Simulation summary

Q: What does r²SCAN give for TaIrAl (#107)?
A: The formation enthalpy is -0.68 eV atom⁻¹.

Task: estimate the r²SCAN result for α-NiS.
Answer: volume per atom 13.1 Å³ per atom
Measurements on it find a volume of 13.71 Å³/atom (300 K, diffraction).

Q: What does HISS give for AuNiAgIn (#22)?
A: The density of electronic states g(E) within roughly 0.4 eV on either side of the Fermi level is 0.295 states/eV per atom and the ω_max(Γ) of the simulation cell is 192.1 cm^-1.

Task: estimate the HSE result for TeO2 (#5) (+3% biaxial strain in the (100) plane).
Answer: computed E_g 4.29 eV
When unstrained TeO2 (α, P41212) is measured, the optical gap is 3.75 eV.

Q: What does GGA-PBEsol give for YNi (#63) (remark: without LO-TO splitting)?
A: The highest Γ-point phonon frequency is 187 cm^-1.

Task: estimate the r²SCAN result for LaTlO3 (P63/mmc) (on the lattice of LaInO3).
Answer: computed minimum direct band gap 2.105 eV

Task: estimate the PBEsol+DMFT result for PrCoSi (#129).
Answer: max. long-lived d moment (PM state) 0.288 Bohr magnetons, largest equal-time local magnetic moment of any d shell 1.408 Bohr magnetons and effective mass enhancement 1.439

Task: estimate the mBEEF result for V2AlO (P63/mmc).
Answer: density of electronic states g(E) within roughly 0.2 eV on either side of the Fermi level 0.702 states/eV per atom

Task: estimate the SCAN result for CrFeCoPb (#216) (on the lattice of CrFeCoGe).
Answer: net spin moment 0.80 μ_B/atom

Q: What does PET-OMat-S (machine-learned potential) give for AgBi3S6 (#2) (+1.6% uniaxial strain along [010], other dimensions held)?
A: The lowest optical phonon frequency at Γ (imaginary shown as negative) is 27.00 cm^-1.

Task: estimate the r²SCAN result for CoAlO3 (#148) (on the lattice of TiAlO3) (remark: without LO-TO splitting).
Answer: highest Γ-point phonon frequency 635 cm^-1

Task: estimate the rigid-ion Morse (force field) result for Ba3Sr4O7 (Immm) (-3.6% uniaxial strain along [001]).
Answer: elastic strain energy 5.635 meV/atom and axial stress under uniaxial loading (tensile positive) -2.671 GPa